{"compound": "CoSb2-type IrN2", "method": "PET-MAD-S 1.6 (machine-learned potential)", "average volume per atom [Å^3/atom]": 9.2}
{"compound": "V2Bi5O12", "space_group": "C2/m", "system": "spins ferromagnetic", "method": "DFT (r2SCAN)", "E_f [eV atom⁻¹]": -1.75}
{"compound": "Ag2InSbSe4", "space_group": "Aem2, orthorhombic", "method": "hybrid DFT (HSE06)", "calculated energy band gap [eV]": 1.87}
{"compound": "CuIn5", "space_group": "P4/mmm, tetragonal", "system": "-3% equibiaxial strain in (100)", "method": "vdW-DF3-opt1", "average volume per atom [Å^3/atom]": 22.5}
{"compound": "L12 Ni3Fe", "space_group": "Pm-3m, cubic", "method": "DFT (r2SCAN)", "E_f [eV atom⁻¹]": -0.13}
{"compound": "AuCu3", "space_group": "I4/mmm, tetragonal", "system": "+4.5% uniaxial deformation along [001]", "method": "HLE17", "calculated energy band gap [eV]": 0.00, "measured": "unstrained AuCu3 (phase not stated): band gap 0 eV (metallic, no gap)"}
{"compound": "C14H10In2Cl4O4", "space_group": "P-1, triclinic", "method": "r²SCAN+D3(BJ)", "D_calc [g/cm^3]": 2.331, "mean nearest-neighbour distance [Å]": 1.354, "unit-cell parameter a [Å]": 6.734, "cell length b [Å]": 8.696, "c-axis length [Å]": 8.699, "average distance from the In site to its 2 nearest neighbors [Å]": 2.288}
{"compound": "VBr2I", "space_group": "Ama2, orthorhombic", "system": "↑↓↑↓ spin order", "method": "vdW-DF2", "maximum site-projected spin moment [μ_B]": 1.815, "energy relative to the ferromagnetically initialized solution [meV per V atom]": 113.8}
{"compound": "Cd2HfTiO6", "space_group": "R3", "system": "-1.5% uniaxial strain along [0001]", "method": "PET-OMat-S (machine-learned potential)", "E_strain [meV per atom]": 1.209, "longitudinal stress in uniaxial tension (+) or compression (−) [GPa]": -2.040}
{"compound": "Cd3Zn2STe4", "space_group": "Cm, monoclinic", "method": "DFT (PBEsol)", "bulk modulus [GPa]": 48}
{"compound": "HfTaW2Ge2", "space_group": "P4mm, tetragonal", "method": "DFT (r2SCAN)", "D(E) averaged from about 0.2 eV below to about 0.2 eV above EF [states/eV per atom]": 0.660}
{"compound": "NiWSb2", "space_group": "P63/mmc, hexagonal", "method": "DFT (PBEsol)", "C33 [GPa]": 235.7, "C44 [GPa]": 118.5, "polycrystalline Poisson's ratio ν (Hill average)": 0.303, "longitudinal sound velocity vl (polycrystalline) [km s⁻¹]": 4.609, "isotropic aggregate VS [km s⁻¹]": 2.451, "Debye temperature derived from elastic moduli [K]": 308.9}
{"compound": "HfAuAg4", "space_group": "F-43m, cubic", "method": "DFT (r2SCAN)", "E_f [eV atom⁻¹]": 0.08}
{"compound": "wurtzite GaP", "space_group": "P63mc, hexagonal", "method": "GLLB-SC", "calculated energy band gap [eV]": 2.22, "measured": "GaP (P63mc): band gap 2.19 eV (nanostructure, film, 10 K, photoluminescence excitation)"}
{"compound": "PbSi7C3Ge5", "space_group": "R3m, rhombohedral", "system": "under an applied pressure of 12 GPa", "method": "hybrid DFT (HSE06)", "calculated energy band gap [eV]": 0.00}
{"compound": "AuRhO2", "space_group": "R-3m", "system": "+5.4% shear strain between [1-100] and [0001]", "method": "mBJ", "calculated energy band gap [eV]": 1.09}
{"compound": "Zn3Se2Te", "space_group": "I-4m2", "system": "+2% uniaxial strain along [100]", "method": "DFT (r2SCAN)", "average volume per atom [Å^3/atom]": 24.8}
{"compound": "Cs2MoBr5I", "space_group": "I4mm, tetragonal", "system": "-2.25% equibiaxial strain in (001)", "method": "AM05", "calculated energy band gap [eV]": 0.00}
{"compound": "LaGaO3", "space_group": "Pm-3m", "method": "MACE-MPA-0 (machine-learned potential)", "average volume per atom [Å^3/atom]": 12.0, "measured": "LaGaO3 (Pnma): volume 11.78 Å³/atom (diffraction)"}
{"compound": "stannite Cu2CdGeSe4", "space_group": "I-42m, tetragonal", "method": "PBEsol+D3(BJ)", "average volume per atom [Å^3/atom]": 22.3}
{"compound": "BaPbMo2O8", "space_group": "I-4, tetragonal", "method": "DFT (PBEsol)", "calculated smallest direct gap [eV]": 3.383}
{"compound": "wolframite-type NiMoO4", "system": "-1% equibiaxial strain in (001)", "method": "hybrid DFT (HSE06)", "calculated energy band gap [eV]": 2.99, "measured": "unstrained NiMoO4 (P2/c): band gap 1.7 eV (polycrystal, 295 K, optical reflectance edge)"}
{"compound": "WMoSSe2Te", "space_group": "P3m1", "method": "PBEsol+DMFT", "long-time d-shell moment in the paramagnet (maximum over sites) [μ_B]": 0.099, "largest instantaneous d-electron local moment [μ_B]": 1.762, "m*/m_band": 1.032}
{"compound": "KTlO", "space_group": "C2/m, monoclinic", "system": "-0.8% uniaxial deformation along [100]", "method": "vdW-DF", "effective mass of electrons [m_0]": 0.41}